Computed values

Calculations on aluminium orthoborate [Cc] with r²SCAN yield an incompressibility of 52 GPa. In the lab, AlBO3 (R-3c) shows a bulk modulus of 207.2 GPa (synchrotron powder XRD in a diamond anvil cell at room temperature).
Calculations on Sc2GaVO6 [Ibca] with r2SCAN+U yield an incompressibility of 197 GPa.